Simulation summary

According to HSE06 hybrid DFT, KSrHgSb (F-43m) has a calculated smallest direct gap of 1.363 eV.
At the HSE06 hybrid DFT level, NaHSe (#160) shows a calculated smallest direct gap of 3.579 eV.
According to DFT (PBEsol), ordered FrTlI1.5Br0.5 (#6) (-1% [001] uniaxial strain) has a calculated smallest direct gap of 2.762 eV.
According to DD-RSH-CAM, ordered Cd0.75Zn0.25S (#160) has a calculated smallest direct gap of 2.904 eV.
At the DSH level, CuNCO (#11) shows a calculated smallest direct gap of 5.921 eV.
According to HSE06 hybrid DFT, LaPdSb (#216) has a calculated smallest direct gap of 1.358 eV.
According to r2SCAN meta-GGA, CsLi2P (#166) has a calculated smallest direct gap of 1.000 eV.
At the HSE06+D3(BJ) level, WMo2S4Te2 (Cm) (+2% uniaxial strain along [010], other dimensions held) shows a calculated smallest direct gap of 1.680 eV.
At the HSE06 hybrid DFT level, RbAgSe (#129) (same cell size and shape as RbNaSe) shows a calculated smallest direct gap of 1.364 eV.
According to DSH, antifluorite Li2O (shear strain of +6.75% between the [001] and [110] directions) has a calculated smallest direct gap of 9.222 eV.
According to HSE12, Cs3AuF6 (P-1) (at 4 GPa) has a calculated smallest direct gap of 4.123 eV.
At the B1WC level, R-Nb2O5 (#12) (shear strain of +1.8% between the [010] and [001] directions) shows a calculated smallest direct gap of 4.303 eV. As measured, unstrained Nb2O5 (orthorhombic T-phase, Pbam) has a band gap of 3.42 eV (powder, UV-vis spectroscopy).
At the B3LYP level, BaBi2S4 (#166) (same cell size and shape as SrBi2S4) shows a calculated smallest direct gap of 2.046 eV.
According to HISS+SOC, Ag3PO4 (#164) has a calculated smallest direct gap of 2.800 eV.
According to B1WC, ScNaTe2 (R3m) (on the lattice of ScAgTe2) has a calculated smallest direct gap of 2.392 eV.
At the HSE06 hybrid DFT level, RbCuS (I4/mmm) shows a calculated smallest direct gap of 2.912 eV and a hole mass (harmonic mean over directions) of 1.380 m_e.
According to HSE06 hybrid DFT, NaAlSnTeSe3 (P1) (at 4 GPa) has a calculated smallest direct gap of 2.743 eV.
According to HSE06 hybrid DFT, ordered AgIn0.5Ga0.5Se0.5Te1.5 (#1) (P = 2 GPa) has a calculated smallest direct gap of 1.199 eV.
At the HSE12 level, Mg2SiO4 (P-3m1) shows a calculated smallest direct gap of 7.200 eV. When Mg2SiO4 (Pnma) is measured, the optical gap is 8.4 eV (optical absorption and reflectivity).
According to HSE06 hybrid DFT, In6N5As (P31m) has a calculated smallest direct gap of 0.431 eV.
According to GW (G0W0@r2SCAN), K2HfCl2I4 (#12) (-2.4% [001] uniaxial strain) has a calculated smallest direct gap of 4.276 eV.
According to HISS+SOC, NaLuRuH6 (F-43m) has a calculated smallest direct gap of 4.738 eV.
According to HSE06 hybrid DFT, InAl3Sb2As2 (Cm) (-1.6% biaxial strain in the (010) plane) has a calculated smallest direct gap of 0.695 eV, an energy relative to the unstrained cell of 5.556 meV/atom and a mean in-plane stress, positive in tension of -2.056 GPa.
According to r2SCAN meta-GGA, 8H-SiC (#186) (-1.5% [1-100] uniaxial strain) has a calculated smallest direct gap of 3.230 eV. In experiments on unstrained SiC (3C, F-43m), the smallest direct gap is 6.0 eV (298 K).